Computed values

formula; space group; case; theory; remark; result; experiment
InB7N8; P-6m2; -; r²SCAN+D3(BJ); -; volume 10.7 Å³/atom; -
orthorhombic titanium orthosilicate; Cmmm, No. 65; -; AM05; -; effective mass of electrons 0.83 m_e; -
tetragonal SrCaS₂; P4/mmm, No. 123; -; PET-OMat-S (machine-learned potential); -; "modulus of rigidity (Hill average) 35.13 GPa; E_Hill 85.43 GPa; elastic stiffness c11 94.56 GPa; elastic stiffness c12 36.74 GPa; elastic stiffness c13 18.95 GPa; elastic stiffness c33 112.9 GPa"; -
InSbSTe₂; -; ultrathin sheet; LAK; -; enthalpy of formation -0.26 eV per atom; -
wurtzite gallium nitride; -; P = 5 GPa; DFT (PBE); -; lowest optical phonon frequency at Γ (imaginary shown as negative) 136.3 cm⁻¹; -
hexagonal SnReTe₄; P6̄m2, No. 187; P = 3 GPa; HSEsol; -; theoretical bandgap energy 0.00 eV; -
trigonal TiMn₂Pd₃; P31m, No. 157; -; DFT (PBE); -; "unit-cell edge length a 7.588 Å; c lattice constant 5.456 Å"; -
orthorhombic HfTi₂VSi₄; Pmm2, No. 25; -; r2SCAN meta-GGA; -; "unit-cell edge length a 3.568 Å; b 7.410 Å; c lattice constant 4.590 Å; mass per unit volume 5.986 g cm⁻³; average nearest-neighbor distance 2.558 Å; minimum first-shell coordination distance d_min of Ti 2.511 Å"; -
trigonal MoSTe; P3m1, No. 156; -; PBE+D3(BJ); -; "unit-cell edge length a 3.320 Å; c lattice constant 25.72 Å; mass per unit volume 6.915 g cm⁻³; average nearest-neighbor distance 2.539 Å; minimum first-shell coordination distance d_min of Mo 2.414 Å; maximum distance from Mo to its first-shell neighbors 2.712 Å"; -
LiVNBr; P-6m2; -; PBE+D3(BJ); -; "unit-cell edge length a 3.017 Å; c lattice constant 12.58 Å; mass per unit volume 5.084 g cm⁻³; average nearest-neighbor distance 2.194 Å; minimum first-shell coordination distance d_min of V 2.103 Å; maximum distance from V to its first-shell neighbors 2.520 Å"; -
orthorhombic Pb₂ZnSe₂Te; Immm, No. 71; -; DFT-LDA; -; volume 26.0 Å³/atom; -
trigonal Ga₄PAs₃; P3m1, No. 156; P = 3 GPa; DFT (PBE); -; volume 22.0 Å³/atom; -
GaAl4P5; R3m; -; PET-OMat-S (machine-learned potential); -; elastic stiffness c44 42.80 GPa; -
In2AlN2Sb; Imm2; -; DFT (PBEsol); without LO-TO splitting; highest phonon wavenumber at q = 0 (without LO–TO splitting) 671 cm⁻¹; -
Al3P2As; P3m1; -2.4% biaxial strain in the (0001) plane; DFT (PBEsol); -; "lowest optical phonon frequency at Γ (imaginary shown as negative) 71.48 cm⁻¹; one-third of the trace of the high-frequency dielectric tensor 8.672"; -
1T-TaS2; P-3m1; -; PBE+D3(BJ); -; volume 18.5 Å³/atom; TaS2 (Fmm2): volume 35.06 Å³/atom (diffraction)
diamond cubic silicon; -; -; DFT-LDA; -; theoretical direct band gap 2.529 eV; smallest direct gap 3.35 eV (298 K, unstrained, E0' transition at zone centre)
tetragonal Li₁₂TeMoN₈; P4̄m2, No. 115; -; DFT (PBEsol); -; "mass per unit volume 3.192 g cm⁻³; average nearest-neighbor distance 1.982 Å; unit-cell edge length a 6.685 Å; c lattice constant 4.876 Å; mean distance between the tellurium site and the 4 closest atoms 1.952 Å"; -
orthorhombic CsRbVF₇; Pmmn, No. 59; -; PBE+U; -; total magnetic moment per atom 0.00 Bohr magnetons per atom; -
tetragonal ZrTi₃O₈; P4̄m2, No. 115; -; r2SCAN meta-GGA; -; "unit-cell edge length a 3.843 Å; c lattice constant 9.893 Å; mass per unit volume 4.124 g cm⁻³; average nearest-neighbor distance 1.970 Å"; -
orthorhombic SnMoS₄; Imma, No. 74; -; SevenNet-0 (machine-learned potential); -; lowest optical phonon frequency at Γ (imaginary shown as negative) -60.73 cm⁻¹; -
hexagonal ZrTi₅; P6̄m2, No. 187; -; WC; -; volume 17.7 Å³/atom; -
molybdenum diselenide; -; ultrathin sheet, biaxially strained in plane by -0.5%; r²SCAN+rVV10; -; theoretical direct band gap 1.746 eV; -
orthorhombic MoPt₂Si₃; Pmc2₁, No. 26; uniaxially strained by +1% along [100]; DFT (PBEsol); -; "near-Fermi-level density of states (DOS, window half-width ≈ 0.4 eV) 0.210 states/eV per atom; strain-induced change in total energy 1.073 meV/atom; uniaxial tensile stress (negative in compression) 2.297 GPa"; -